{"formula": "Zr₂Ru₅FeB₂", "sg": "P4/mbm", "xc": "DFT-PBE", "net moment [μB per atom]": 0.00}
{"formula": "zinc-blende CdS", "sg": "F-43m", "xc": "DFT-PBE", "shear modulus (Hill average) [GPa]": 16.38, "Young's modulus (Hill average) [GPa]": 44.63, "elastic constant C44 [GPa]": 23.58, "transverse speed of sound in a polycrystal [km/s]": 1.892, "elastic Debye temperature [K]": 213.6, "expt.": "CdS (hexagonal, P63mc): shear modulus 15 GPa (293 K, polycrystal average from single-crystal data), Young's modulus 42 GPa (293 K, polycrystal average from single-crystal data); CdS (hexagonal, point group 6mm, P63mc): transverse speed of sound 1800 m/s (single crystal, shear mode); CdS (wurtzite, P63mc): Debye temperature 215 K (calorimetric, low-temperature limit)"}
{"formula": "Zn2ZrTiO6", "sg": "C2/m", "xc": "DFT-PBE", "lattice constant a [Å]": 12.69, "lattice constant b [Å]": 3.167, "lattice constant c [Å]": 6.720, "density [g/cm³]": 4.741, "mean distance to the nearest neighbour [Å]": 1.957, "β of the conventional cell [°]": 108.5}
{"formula": "MoSi2-type Au2Al", "sg": "I4/mmm", "xc": "DFT-PBEsol", "volume [Å³ per atom]": 16.1}
{"formula": "TaTe4", "sg": "P4/mcc", "xc": "DFT-PBEsol", "volume [Å³ per atom]": 28.5, "expt.": "TaTe4 (P4cc): volume 28.89 Å³/atom (diffraction)"}
{"formula": "fcc platinum", "xc": "DFT-PBEsol", "density of states within about 0.2 eV of the Fermi level [states/eV per atom]": 1.767, "mean Fermi velocity [10⁵ m/s]": 4.371, "shear modulus (Hill average) [GPa]": 65.73, "Young's modulus (Hill average) [GPa]": 183.3, "elastic constant C11 [GPa]": 359.8, "elastic constant C12 [GPa]": 255.2, "expt.": "shear modulus 64.2 GPa, Young's modulus 169 GPa (resonance), C11 347 GPa (fcc), C12 250.7 GPa (cubic, single crystal)"}
{"formula": "CdPtH₆", "sg": "R3̄", "xc": "DFT (LDA)", "calculated band gap [eV]": 0.68}
{"formula": "TlAlH4", "sg": "I4/mcm", "xc": "PW91", "remark": "doubtful: the gap is so narrow that the bands may be crossed or inverted", "calculated smallest direct gap [eV]": 0.063}
{"formula": "TiCrCN", "sg": "R3m", "xc": "DFT-PBE", "remark": "not the ground state; doubtful", "largest spin moment on one atom [μB]": 1.759}
{"formula": "Hf₇NbC₄", "sg": "R3m", "xc": "SevenNet-l3i5 (machine-learned potential)", "energy of formation [eV per atom]": -0.72}
{"formula": "WSeS", "sg": "P-3m1", "xc": "GFN1-xTB (tight binding)", "mean electron mass [electron masses]": 0.56}
{"formula": "MgSnN2", "sg": "R3m", "case": "+3% biaxial strain in the (11-20) plane", "xc": "DFT (LDA)", "energy relative to the unstrained cell [meV/atom]": 18.08, "mean in-plane stress, positive in tension [GPa]": 6.710}
{"formula": "wolframite-type ScTaO4", "sg": "P2/c", "xc": "PET-MAD-S 1.6+D3(BJ) (machine-learned potential)", "remark": "without LO-TO splitting", "top optical phonon [cm⁻¹]": 810}
{"formula": "ScCd3Ag4", "sg": "Im-3m", "xc": "revTPSS", "calculated band gap [eV]": 0.00}
{"formula": "Li₂AuSn", "sg": "F4̄3m", "case": "-2.4% (111) biaxial strain", "xc": "revTPSS", "density of states within about 0.2 eV of the Fermi level [states/eV per atom]": 0.243, "mean Fermi velocity [10⁵ m/s]": 10.65}
{"formula": "CdZnSn2O6", "sg": "R3", "case": "+1.5% biaxial strain in the (10-10) plane", "xc": "PBE0@PBE", "calculated band gap [eV]": 3.73}